According to DFT-PBE, NbTaLi2O6 (space group No. 148) (at 4 GPa) has an a-axis length of 5.157 Å, a c lattice constant of 13.76 Å, a mass density of 6.033 g/cc, a mean nearest-neighbour distance of 1.970 Å, a minimum first-shell coordination distance d_min of O of 1.965 Å and a first-shell O bond distance (max.) of 1.990 Å. According to PBE+U, Cu3Mn2SbO6 (space group C2/m) has an a-axis length of 5.633 Å, a lattice parameter b of 9.796 Å, a c lattice constant of 6.134 Å and a lattice angle β of the conventional cell of 108.6 deg. At the DFT (r2SCAN) level, rock-salt lead(II) selenide (space group No. 225) shows an a-axis length of 6.179 Å, a mass density of 8.057 g/cc and a mean nearest-neighbour distance of 3.090 Å. When it is measured, a = 6.15 Å (NaCl type) and the density is 8.1 g/cm³ (clausthalite, 288 K). According to DFT-PBEsol, a 2D sheet of ScBiSeTe2 (+1.2% uniaxial strain along a shortest lattice vector) has an a-axis length of 4.131 Å, a lattice parameter b of 7.172 Å, a mean nearest-neighbour distance of 2.870 Å, a thickness between the outermost atoms of 7.011 Å, a minimum first-shell coordination distance d_min of Te of 2.873 Å and a first-shell Te bond distance (max.) of 2.961 Å. At the DFT-PBEsol level, Sn2PbBaO6 (space group No. 38) (+1% biaxial strain in the (001) plane) shows an a-axis length of 8.281 Å, a lattice parameter b of 5.856 Å, a c lattice constant of 5.796 Å, a mass density of 8.010 g/cc, a mean nearest-neighbour distance of 2.166 Å and a minimum first-shell coordination distance d_min of O of 2.043 Å. At the DFT-PBE level, Sr2ZrSnO6 (space group I4/m) shows an a-axis length of 5.790 Å, a c lattice constant of 8.339 Å, a mass density of 5.715 g/cc and a mean nearest-neighbour distance of 2.195 Å. According to DFT (r2SCAN), Cu3ScSe3 (space group No. 148) has an a-axis length of 6.818 Å, a c lattice constant of 19.32 Å, a mass density of 6.053 g/cc, a mean nearest-neighbour distance of 2.453 Å, a minimum first-shell coordination distance d_min of Se of 2.406 Å and a first-shell Se bond distance (max.) of 2.744 Å. In the lab, Cu3ScSe3 (trigonal, Cu2Gd2/3Se2 type) shows a density of 6.34 g/cm³ (X-ray). At the DFT-PBE level, CoVSi (space group No. 216) shows an a-axis length of 5.417 Å, a mass density of 5.765 g/cc, a mean nearest-neighbour distance of 2.346 Å, a minimum first-shell coordination distance d_min of Co of 2.346 Å and a first-shell Co bond distance (max.) of 2.346 Å. According to PBE+D3(BJ), trigonal Se (space group P3221) (-1% biaxial strain in the (11-20) plane) has an a-axis length of 4.040 Å, a c lattice constant of 5.084 Å, a mass density of 5.418 g/cc, a mean nearest-neighbour distance of 2.441 Å, a minimum first-shell coordination distance d_min of Se of 2.441 Å and a first-shell Se bond distance (max.) of 2.446 Å. As measured, unstrained Se (gray (metallic), hexagonal, P3121) has a density of 4.81 g/cm³ (293 K). As measured, unstrained Se (hexagonal, P3121) has a = 4.36 Å (298 K). According to DFT-PBE, Ge4SiC3 (space group No. 25) has an a-axis length of 3.397 Å, a lattice parameter b of 3.464 Å, a c lattice constant of 10.06 Å, a mass density of 4.975 g/cc and a mean nearest-neighbour distance of 2.069 Å. At the DFT (r2SCAN) level, TiHfSr2O6 (space group No. 25) (-3% biaxial strain in the (001) plane) shows an a-axis length of 3.905 Å, a lattice parameter b of 7.731 Å, a c lattice constant of 4.205 Å, a mass density of 6.509 g/cc, a mean nearest-neighbour distance of 2.058 Å and a minimum first-shell coordination distance d_min of Sr of 2.630 Å. At the DFT (r2SCAN) level, In3Cu5O4 (space group Cm) (at 4.5 GPa) shows an a-axis length of 5.812 Å, a lattice parameter b of 6.053 Å, a c lattice constant of 10.23 Å, a mass density of 6.703 g/cc, a mean nearest-neighbour distance of 1.905 Å and a minimum first-shell coordination distance d_min of Cu of 1.781 Å. According to DFT-PBEsol, Co5Ge2Si3 (space group No. 123) (+0.75% biaxial strain in the (001) plane) has an a-axis length of 2.770 Å, a c lattice constant of 14.47 Å, a mass density of 7.841 g/cc, a mean nearest-neighbour distance of 2.400 Å, a minimum first-shell coordination distance d_min of Si of 2.347 Å and a first-shell Si bond distance (max.) of 2.408 Å. At the DFT-PBEsol level, platinum (at 3 GPa) shows an a-axis length of 3.903 Å, a mass density of 21.79 g/cc, a mean nearest-neighbour distance of 2.760 Å, a minimum first-shell coordination distance d_min of Pt of 2.760 Å, a first-shell Pt bond distance (max.) of 2.760 Å and a volumetric strain of -1.002 %. Experimentally, Pt (cubic, Fm-3m) at ambient pressure has a density of 21450 kg/m³ (293 K). Experimentally, Pt (fcc, Fm-3m) at ambient pressure has a = 3.924 Å. According to DFT-PBEsol, Pb2ZrTiO6 (space group R3m) has an a-axis length of 5.707 Å, a c lattice constant of 14.17 Å, a mass density of 8.097 g/cc, a mean nearest-neighbour distance of 2.057 Å, a minimum first-shell coordination distance d_min of Pb of 2.459 Å and a first-shell Pb bond distance (max.) of 2.489 Å. According to DFT-PBE, Ni2Pt3Fe (space group No. 47) has an a-axis length of 2.717 Å, a lattice parameter b of 3.678 Å, a c lattice constant of 16.34 Å, a mass density of 15.43 g/cc, a mean nearest-neighbour distance of 2.649 Å and a minimum first-shell coordination distance d_min of Ni of 2.645 Å.